Formula, Symmetry, System, Theory, Remark, Result, expt.
AlGaO3, "R32, #155", "neutral gallium vacancy, 40-atom supercell", HSE06 hybrid DFT, -, calculated largest energy gap near the Fermi level 3.642 eV; calculated energy gap between occupied and unoccupied states 0.935 eV; net spin magnetization integrated over the cell 3 μB; largest atomic spin magnetic moment 0.591 μB, "AlGaO3 (alloy, R-3c): band gap 6.45 eV (film, XPS energy-loss onset)"
Bi3SbTe6, "Cm, #8", -, HSE06@PBE, -, calculated largest energy gap near the Fermi level 0.451 eV; calculated energy gap between occupied and unoccupied states 0.451 eV, -
ZrHf3O8, "Pmm2, #25", "nitrogen incorporated on the oxygen sublattice (site 6 of 6), 1 in every 16 substituted", HSE06@PBE, -, calculated largest energy gap near the Fermi level 3.274 eV; calculated energy gap between occupied and unoccupied states 1.656 eV; net spin magnetization integrated over the cell 1 μB; largest atomic spin magnetic moment 0.227 μB, -
beta-Li3PO4, -, "neutral oxygen vacancy (site 1 of 3), 32-atom supercell", HSE06@PBE, -, calculated largest energy gap near the Fermi level 5.760 eV; calculated energy gap between occupied and unoccupied states 5.760 eV, "undoped Li3PO4 (Pnma): optical gap 8.16 eV (single crystal, 293 K, optical absorption edge at K = 100 cm-1)"
GaAl3N4, "Pm-3m, #221", "oxygen incorporated on the nitrogen sublattice (next to 6 Al), 1 in every 16 substituted", PBE+rVV10L, -, calculated largest energy gap near the Fermi level 1.756 eV; calculated energy gap between occupied and unoccupied states 0.000 eV, "GaAl3N4 (alloy, P63mc): band gap 5.2 eV (film, doped, 295 K, photoluminescence)"
Al5GaN6, P31m, "C substituting for N (site 3 of 3), 16.7% C", PBE0, -, calculated largest energy gap near the Fermi level 4.027 eV; calculated energy gap between occupied and unoccupied states 0.000 eV; net spin magnetization integrated over the cell 1 μB; largest atomic spin magnetic moment 0.324 μB, -
ZnAl2O4 spinel, Fd-3m, "neutral O vacancy, 28-atom cell", PBEsol+D3(BJ), -, calculated largest energy gap near the Fermi level 2.575 eV; calculated energy gap between occupied and unoccupied states 2.575 eV, -
InGaAlP3, P3m1, "Pb substituting for In, 1 in 4", r2SCAN meta-GGA, -, calculated largest energy gap near the Fermi level 0.681 eV; calculated energy gap between occupied and unoccupied states 0.000 eV, -
Al2Rb2As2O7, "Imm2, #44", "nitrogen incorporated on the oxygen sublattice (3-fold site), 7.14% N doping", HSE06@PBE, doubtful, calculated largest energy gap near the Fermi level 2.592 eV, -
Sb3GaSe4Te2, -, "neutral Sb-on-Te antisite (site 2 of 2) in a sheet, 20-atom cell", r2SCAN meta-GGA, "doubtful: the moment doesn't fit the electron count, so bands are partly filled on this k-mesh", calculated largest energy gap near the Fermi level 0.393 eV; calculated energy gap between occupied and unoccupied states 0.000 eV, -
3C-SiC, F-43m, "N substituting for C, 12.5% N", PBE+D3, -, calculated largest energy gap near the Fermi level 0.832 eV; calculated energy gap between occupied and unoccupied states 0.000 eV, "undoped SiC (3C, F-43m): band gap 2.2 eV (298 K)"
ZnMgSe2, "P3m1, #156", -, HSE06 hybrid DFT, -, calculated largest energy gap near the Fermi level 2.833 eV; calculated energy gap between occupied and unoccupied states 2.833 eV, -
CdMgPCl, "I212121, #24", "germanium incorporated on the phosphorus sublattice, 1 in every 8 substituted", PBE0@PBE, doubtful, calculated largest energy gap near the Fermi level 1.909 eV, -
Bi4SeTe5, -, ultrathin sheet, DFT-LDA, -, calculated largest energy gap near the Fermi level 0.798 eV; calculated energy gap between occupied and unoccupied states 0.798 eV, -
γ-H2CdO2, -, -, HSE06@PBE, -, calculated largest energy gap near the Fermi level 3.291 eV; calculated energy gap between occupied and unoccupied states 3.291 eV, "H2CdO2 (P-3m1): band gap 4.45 eV (nanostructure, 40 nm, optical absorption)"
Sn2GeSi3N8, Pm, -, PBE+D3(BJ), -, calculated largest energy gap near the Fermi level 1.923 eV; calculated energy gap between occupied and unoccupied states 1.923 eV, -